Within PBEsol, Al4 As4 In3 P3 in R3m, no. 160 (-1.6% strain applied along the [0001] axis) is found to have an elastic strain energy of 2.236 meV atom⁻¹ and a uniaxial stress (tension positive) of -1.866 GPa.
Within PBE, Ba2 Bi2 Zn1 in Ibam, no. 72 is found to have a cell volume per atom of 38.6 Å³/atom. Experiment gives it a volume of 36.96 Å³/atom (200 K, diffraction).
Within r2SCAN+rVV10, Ca1 Hf1 O6 Sr1 Zr1 in F-43m, no. 216 (under 3 GPa pressure) is found to have a m_e* of 0.51 m0.
rutile stannic oxide (+3% strain applied along the [001] axis) was studied in r2SCAN, where its elastic strain energy equals 10.35 meV atom⁻¹ and its uniaxial stress (tension positive) equals 9.107 GPa.
Co1 Fe1 Sb4 in P2/m, no. 10 was studied in PBEsol, where its net spin moment equals 0.06 μB per atom.
Mo3WS8 in Imm2 (+1.5% uniaxial strain along [100]) was studied in LDA, where its theoretical electronic band gap equals 0.66 eV.
Cr2 Hf1 N4 Zr1 in P2/m, no. 10 was studied in PET-OMat-S (machine-learned potential), where its cell volume per atom equals 10.3 Å³/atom.
Ge1 Ni1 Pd1 Si1 in P2_1/m, no. 11 was studied in PBEsol, where its cell volume per atom equals 13.9 Å³/atom.
Within MACE-MPA-0 (machine-learned potential), Al3 Hf3 Nb2 in P6_3/mcm, no. 193 is found to have a formation energy of -0.35 eV atom⁻¹.
CsCl-type LiAg in Pm-3m was studied in PBE, where its formation energy equals -0.22 eV atom⁻¹.
ordered In0.375Ga0.625N in Pm, no. 6 ((001)-plane biaxial strain: +1%) was studied in PBEsol, where its unit-cell parameter a equals 5.432 Å, its b-axis length equals 6.679 Å, its c-axis length equals 5.710 Å, its D_calc equals 6.453 g/cm^3, its average nearest-neighbor distance ⟨d_NN⟩ equals 1.988 Å and its minimum distance from In to its nearest neighbors equals 2.116 Å.
Au2 Bi1 Sn1 in P-6m2, no. 187 was studied in LDA (remark: doubtful), where its Fermi velocity averaged over the Fermi surface equals 8.129 10⁵ m/s.
Within WC, Ge2 Sb1 Sc1 Te5 in P3m1, no. 156 (remark: doubtful: it includes the strain energy of another functional's geometry) is found to have a formation energy of -0.40 eV atom⁻¹.
Within PBE, Ni3 Sb1 Sn3 in Cm, no. 8 ((100)-plane biaxial strain: +1%) is found to have a unit-cell parameter a of 12.20 Å, a b-axis length of 4.133 Å, a c-axis length of 5.376 Å, a D_calc of 8.323 g/cm^3, an average nearest-neighbor distance ⟨d_NN⟩ of 2.626 Å and a minimum distance from Sn to its nearest neighbors of 2.560 Å.
Within r2SCAN, CdSbS2Br in C2/m (+3% uniaxial strain along [100], other dimensions held) is found to have an average nearest-neighbor distance ⟨d_NN⟩ of 2.595 Å, a minimum distance from S to its nearest neighbors of 2.468 Å and a maximum distance from S to its first-shell neighbors of 3.041 Å.
Within r2SCAN, Au3 Fe2 Ni3 in Pmmm, no. 47 is found to have a density of states N(E) averaged over approximately E_F ± 0.2 eV of 0.873 states/eV per atom, a spin polarisation of the electronic states near the Fermi level of -70.27 % and a maximum site-projected spin moment of 3.291 Bohr magnetons.
Within PBEsol, As1 C1 Cs1 Lu1 Sc1 in P4mm, no. 99 is found to have a unit-cell parameter a of 4.505 Å, a c-axis length of 14.89 Å, a D_calc of 4.834 g/cm^3 and an average nearest-neighbor distance ⟨d_NN⟩ of 2.608 Å.
Mn2FeNi in P4mm was studied in PBEsol (remark: doubtful), where its unit-cell parameter a equals 2.449 Å, its c-axis length equals 7.004 Å, its D_calc equals 8.871 g/cm^3, its average nearest-neighbor distance ⟨d_NN⟩ equals 2.441 Å, its minimum distance from Fe to its nearest neighbors equals 2.444 Å and its maximum distance from Fe to its first-shell neighbors equals 2.485 Å.
Within PBEsol, Cd1 Mg1 O3 Zn1 in P-3m1, no. 164 (P-3m1 atomic arrangement with 33% mixed pairs) is found to have a cell volume per atom of 10.7 Å³/atom.
Within PBE, C3 Hf2 Zr1 in Fmmm, no. 69 is found to have a cell volume per atom of 12.7 Å³/atom.
Within PBE, Hg1 K1 O2 Rb1 in I4mm, no. 107 (uniaxial ε_[001] = +2.4%, ε_⊥ = 0) is found to have an average nearest-neighbor distance ⟨d_NN⟩ of 2.347 Å, a minimum distance from O to its nearest neighbors of 2.009 Å and a maximum distance from O to its first-shell neighbors of 2.012 Å.
Ag3 Li1 O2 in Pn-3m, no. 224 (at the lattice parameters of Na3LiO2) was studied in r2SCAN, where its theoretical electronic band gap equals 0.00 eV.
Within SevenNet-l3i5+D3(BJ) (machine-learned potential), CuAu-ordered GaP0.5As0.5 in P-4m2, no. 115 is found to have a formation energy of -0.36 eV atom⁻¹.
L10 TiGa was studied in r2SCAN, where its density of states N(E) averaged over approximately E_F ± 0.2 eV equals 0.629 states/eV per atom and its Fermi velocity averaged over the Fermi surface equals 4.657 10⁵ m/s.
β-quartz germania was studied in PBE+D3, where its formation energy equals -1.52 eV atom⁻¹. As measured, GeO2 (amorphous) has a formation enthalpy of -128.4 kcal/mol (298 K).
Within PBE+rVV10L+U, ilmenite-type MnNiO3 ((0001)-plane biaxial strain: +1.6%) is found to have a net spin moment of 0.20 μB per atom. When unstrained MnNiO3 (ilmenite, R-3) is measured, the saturation moment per atom is 0.14 μB (approximate, per formula unit).
Ge1 S4 Sb2 in R3m, no. 160 was studied in HSEsol, where its theoretical electronic band gap equals 0.35 eV.
La1 Na1 S6 Ti2 in Amm2, no. 38 was studied in PBEsol (remark: doubtful: the cell isn't fully relaxed), where its formation energy equals -1.48 eV atom⁻¹.
Within PBEsol, Nb1 O3 Sr1 in Pm-3m, no. 221 (under 20 GPa pressure) (remark: without LO-TO splitting) is found to have a highest phonon wavenumber at q = 0 (without LO–TO splitting) of 758 cm^-1.
Within PBEsol, C3 Nb2 W1 in P-3m1, no. 164 (under biaxial strain of +2% in the (0001) plane, other dimensions fixed) is found to have a theoretical electronic band gap of 0.00 eV.
TaWS4 in P-6m2 (on the lattice of TaWSe4) was studied in rev-vdW-DF2, where its average nearest-neighbor distance ⟨d_NN⟩ equals 2.481 Å and its mean bond length between the S site and its 3 nearest neighbours equals 2.481 Å.
potassium trifluorostannate(II) (KSnF3) in Pm-3m, no. 221 was studied in PBEsol, where its cell volume per atom equals 20.1 Å³/atom. In experiments on KSnF3 (P-1), the volume is 19.00 Å³/atom (293 K, diffraction).